Calculated properties

crystal  space group  case  method  remark  volume [Å3/atom]  experiment
CrNi6Sn  P4/mmm  +1% uniaxial strain along [001]  PET-OMat-S (machine-learned potential)  -  12.0  -
LuY2La3O9  P3m1, No. 156  -0.75% biaxial strain in the (10-10) plane  DFT (PBEsol)  -  14.4  -
gallium(III) sulfide  I4_1md, No. 109  -1% uniaxial strain along [001]  HSE06 hybrid DFT  -  24.5  unstrained Ga2S3 (Cc): volume = 21.34 Å³/atom (294 K, diffraction)
ScBaB2O6  R-3, No. 148  -2% uniaxial strain along [1-100]  SevenNet-0 (machine-learned potential)  -  13.6  -
CoRu3WSi5  P4mm, No. 99  -  MACE-MPA-0 (machine-learned potential)  -  12.5  -
BiVCl6  R-3  +2% uniaxial strain along [0001]  DFT-LDA  -  22.3  -
NbTiN2  P4/mmm, No. 123  +1.6% biaxial strain in the (001) plane  DFT-LDA  -  10.1  -
Ag8SiGe3S12  P1  -  DFT (PBEsol)  -  21.0  -
gamma-germanium nitride  Fd-3m, No. 227  -0.8% biaxial strain in the (110) plane  PET-OMAD-S (machine-learned potential)  -  9.8  -
face-centered cubic tantalum  -  -  optB88-vdW  -  18.7  Ta (P-421m): volume = 18.44 Å³/atom (295 K, diffraction)
lanthanum dicarbide  Fm-3m, No. 225  -  rSCAN  -  17.9  LaC2 (I4/mmm): volume = 16.95 Å³/atom (diffraction)
nickel carbide  P6_322, No. 182  +0.75% biaxial strain in the (10-10) plane  r2SCAN meta-GGA  -  9.6  -
Zn4Cd4Se7Te  P3m1, No. 156  -  DFT (PBEsol)  -  25.9  -
NbTaSe  P4mm, No. 99  P4mm order with 54% unlike pairs  rVV10  -  19.8  -
HgPbCs2Cl6  P4/mmm, No. 123  P4/mmm order with 33% unlike pairs  HSE06 hybrid DFT  -  34.0  -
tin carbide  P6_3mc, No. 186  +1.6% uniaxial strain along [11-20]  DFT (PBEsol)  -  16.0  -
RhLiRbF6  P312, No. 149  -  r2SCAN meta-GGA  -  16.2  -
PtTlAsO6  P312, No. 149  -  MACE-MPA-0 (machine-learned potential)  -  12.4  -
scandium trihydride  R-3c, No. 167  at 10 GPa  PET-OMat-S (machine-learned potential)  -  8.5  -
CuNCO  Cmcm, No. 63  at 8 GPa  HSE06+D3  -  10.6  -
Cu2NdGeP  I4mm, No. 107  -  MS-B86bl  -  16.5  -
V2Se3  R-3c, No. 167  -  r2SCAN meta-GGA  not the ground state; doubtful  18.5  -
La2MnIr4As3  P-4m2  -  SevenNet-l3i5 (machine-learned potential)  not the ground state  18.9  -
Ge2N2O  Cmc2_1, No. 36  -  HSE06 hybrid DFT  -  13.9  volume = 13.68 Å³/atom (diffraction)